Calculated properties

1. CaCu3O4 [Pm-3n], neutral Ca vacancy, 32-atom cell: DFT-PBEsol density of states within about 0.4 eV of the Fermi energy 0.418 states/eV per atom
2. Sr3Cu2Zn2Sb4 [No. 164], Hg incorporated on the Zn sublattice, sublattice concentration 1/6: DFT (r2SCAN) a 4.536 Å, lattice constant c 16.58 Å, average distance from the impurity site to the 4 nearest atoms 2.868 Å, per-atom volume change ΔV/V0 0.965 %
3. Sr2CoReO6 [No. 14], (0 1 0) surface plane, 11.0 Å thin film: r2SCAN+rVV10 (remark: not the ground state; doubtful) maximum local spin moment 2.491 Bohr magnetons
4. K4TlInCl6 [No. 12]: DFT (r2SCAN) Debye temperature ΘD from the average sound velocity 178.6 K
5. Pb4SnS2Se3 [No. 8]: hybrid DFT (HSE06) calculated minimum vertical band gap 0.557 eV
6. Mg2SnO4 [Pbam]: hybrid DFT (HSE06) atomic volume 11.1 Å3/atom
7. In3Ga4P3As4 [No. 160], Cd incorporated on the In sublattice (next to 4 As), sublattice concentration 1/9: r2SCAN+D3(BJ)-ATM (remark: doubtful: the moment doesn't fit the electron count, so bands are partly filled on this k-mesh) M_tot per cell 0.545 Bohr magnetons, maximum local spin moment 0.053 Bohr magnetons
8. Sc3AlO6 [C2/m], Ti substituting for Sc (5-fold site), 1 in 12: r2SCAN+D3(BJ)-ATM M_tot per cell 1 Bohr magnetons, maximum local spin moment 0.704 Bohr magnetons
9. Mo3Cr [P4/mmm], (110) surface, 8.7 Å film: DFT (LDA) work function φ 4.85 eV
10. Sr3Au2Al7 [C2/m], Hg substituting for Al (7-fold site), 1 in 21: DFT-PBEsol density of states within about 0.4 eV of the Fermi energy 0.428 states/eV per atom
11. Au4Al [No. 87], (1 0 0) surface plane, 10.8 Å thin film: DFT-PBEsol surface energy per unit area 1.19 J/m2
12. Fr2CuF6 [No. 225], neutral interstitial O atom, 36-site supercell, all Δμ = 0 relative to the elemental phases: DFT (r2SCAN) (remark: doubtful: the cells may differ in a second way, such as a distortion that only some of them made, so their differences needn't come from the stated change) formation enthalpy 2.28 eV
13. Mg3Pb5S7Se [Cm], Cl substituting for S (site 7 of 7), 1 in 21: optPBE-vdW (remark: doubtful: it includes the strain energy of another functional's geometry) substitution energy -0.35 eV
14. Sr5InGa5 [No. 187], neutral Ga vacancy defect (4-fold site), 33-site supercell, all Δμ = 0 relative to the elemental phases: hybrid DFT (HSE06) (remark: doubtful: it includes the strain energy of another functional's geometry) formation enthalpy 1.32 eV
15. Mg2Cd3Te5 [No. 44], (1 0 0) surface plane, 6.9 Å thin film: HISS calculated minimum vertical band gap 2.971 eV [experiment: Cd0.6Mg0.4Te (alloy, F-43m): band gap = 2.35 eV (film, 5 K)]
16. Ir2HgO6 [No. 162], neutral O vacancy defect, 27-site supercell, all Δμ = 0 relative to the elemental phases: DFT-PBEsol (remark: doubtful) formation enthalpy 2.17 eV